tetragonal TiNb2TaC4 (P4/mmm) by DFT-r2SCAN → E_f -0.8 eV per atom
Bi2Sb2S3Te3, neutral Bi-on-Te antisite (BiTe) (next to 2 Bi and 1 Sb) in a sheet, 20-atom simulation cell, with respect to the elemental phases by DFT-r2SCAN → E_form 1.1 eV
hexagonal barium metatitanate (P63/mmc), Ba-site Sc (ScBa) (site 1 of 2), 1 out of 6 by DFT-PBEsol → cell length a 5.719 angstrom, c-axis lattice parameter 13.73 angstrom, change in average atomic volume -1.194 %
3R-tantalum(IV) selenide (R3m), Ta-site Bi (BiTa), Bi doping level: 25% by MS-PBEl → N(E) within ~0.4 eV of EF 0.363 states/eV per atom
(10-10) rhombohedral Ti3Mo3Al2 surface (R32), 6.1 Å thick film by SevenNet-0 (machine-learned potential) → surface formation energy 2.2 J m-2
(100) tetragonal Sc2Pd2Ag surface (P4/mbm), 14.7 Å thick film by DFT-r2SCAN → avg. NN distance rNN 2.721 angstrom, z_max − z_min of the slab's atomic positions 13.23 angstrom, minimum distance between any two atoms 2.633 angstrom
Sr4HfTi3O11 (Pm) by DFT-HSE06 → total magnetic moment per atom 0.1 Bohr magnetons per atom
triclinic Ti3Se5 (P-1), Se-site I (ISe) (site 3 of 5), 1 out of 20 by DFT-PBEsol → N(E) within ~0.4 eV of EF 0.599 states/eV per atom
hcp Co (P63/mmc), Na substituting for Co, 1 in 36 by DFT-r2SCAN → ΔE_sub 3.4 eV
trigonal EuZn2Sb2 (P-3m1), Zn-site Cu (CuZn), -2% biaxial strain in the (0001) plane (indexed on the ordered cell), 1 in 12 by HISS → N(E) within ~0.4 eV of EF 0.127 states/eV per atom, spin polarization P close to the Fermi level 23.52 %, net spin magnetic moment per cell 41.53 μB, largest local spin magnetic moment μ_spin 6.921 μB
tetragonal V4CrCo (P4/mmm) by PET-OMat-S (machine-learned potential) → softest optical mode frequency at q = 0 (negative if unstable) 112.0 cm-1
rhombohedral AgTaCl6 (R-3), Ag-site Ni (NiAg), 1 out of 4 by WC → net spin magnetic moment per cell 1 μB, largest local spin magnetic moment μ_spin 1.211 μB
CoPdNi (P3m1) by DFT-HSE06 (remark: doubtful: the cell isn't fully relaxed) → E_f -0.1 eV per atom
rhombohedral titanium(IV) selenide (R-3m), sheet, 3L by rVV10 (remark: doubtful) → work function 5.5 eV
(001) monoclinic ScWN3 surface (P21/m), 15.0 Å thick film by DFT-r2SCAN → electron affinity (EA) 3.7 eV
tetragonal V4Ni5 (I4/mmm) by DFT-r2SCAN → cell volume per atom 12 A^3/atom
Ba2ZnAsSb (P21/m), neutral Ba vacancy (3-fold site), 30-atom cell, from the pure elements by PBEsol+D3(BJ) (remark: doubtful: it includes the strain energy of another functional's geometry) → E_form 5.0 eV
AgInSe2 (Pna21), (010) surface, 17.1 Å film by DFT-HSE06 → calculated Eg^dir 1.540 eV; vs observed: bulk AgInSe2 (I-42d): band gap = 1.2 eV (powder, optical band gap)
tetragonal La3Rh2C2N3 (I4/mmm), neutral vacancy on the La sublattice (VLa) (13-fold site), 50 atoms/cell by r2SCAN+SOC → N(E) within ~0.4 eV of EF 0.253 states/eV per atom
SnSi4C2Ge3 (Cm), neutral C interstitial, 30-atom cell, from the pure elements by DFT (LDA) (remark: doubtful: it includes the strain energy of another functional's geometry) → E_form 1.0 eV
Sr2Mg5Si3 (P4mm), neutral Si-on-Mg antisite (8-fold site), 30-atom cell, from the pure elements by MACE-MPA-0 (machine-learned potential) → E_form 0.3 eV
monoclinic Ba2Pd6AlB (C2/m), neutral vacancy on the Pd sublattice (VPd), 30 atoms/cell by N12 → N(E) within ~0.4 eV of EF 0.432 states/eV per atom
rhombohedral Bi2PoSe2 (R3m), sheet, 2L by vdW-DF-C09 → cleavage energy 0.6 J m-2
monoclinic Cd2STe (Cm), neutral vacancy on the Cd sublattice (VCd) (site 2 of 4), 32 atoms/cell by DFT-r2SCAN (remark: doubtful: the moment doesn't fit the electron count, so bands are partly filled on this k-mesh) → net spin magnetic moment per cell 0.891 μB, largest local spin magnetic moment μ_spin 0.194 μB
orthorhombic B4PAsSb2 (Pmm2), neutral P self-interstitial (P(i)), 64 atoms/cell by AM05 (remark: doubtful) → net spin magnetic moment per cell 0.376 μB, largest local spin magnetic moment μ_spin 0.038 μB
cubic Au3TaSe4 (P-43m), neutral vacancy on the Au sublattice (VAu), 32 atoms/cell by DFT-r2SCAN → mean radial displacement of the defect's first coordination shell (positive outward) -0.198 angstrom, maximum host-atom displacement 0.198 angstrom
monoclinic La2IrPd (P21/m) by PET-MAD-S 1.6 (machine-learned potential) → Hill shear modulus 18.08 GPa, polycrystalline Young's modulus (Hill) 50.18 GPa, isotropic Poisson ratio (VRH) 0.388, isotropic aggregate VP 3.150 km s⁻¹, vt (polycrystal) 1.349 km s⁻¹, elastic Debye temperature θD 157.2 K
Hf2AlC MAX phase (P63/mmc), (10-10) surface, 14.0 Å film by DFT-PBEsol → surface formation energy 2.6 J m-2
rhombohedral V7Zn (R-3m), Zn-site Al (Al(Zn)), 1 out of 4 by OFR2 → N(E) within ~0.4 eV of EF 1.228 states/eV per atom
Pt4Ag, (101) film, ~10 Å thick ({531} of the parent cubic lattice) by HISS → N(E) within ~0.2 eV of EF 0.704 states/eV per atom
monoclinic ScAlN2 (Pm), N-site Si (SiN) (site 3 of 6), 1 out of 12 by DFT-r2SCAN → calculated HOMO-LUMO energy gap ΔEHL 0.000 eV
ScAgZn2 (Fm-3m) by r2SCAN+SOC → calculated band gap 0.0 eV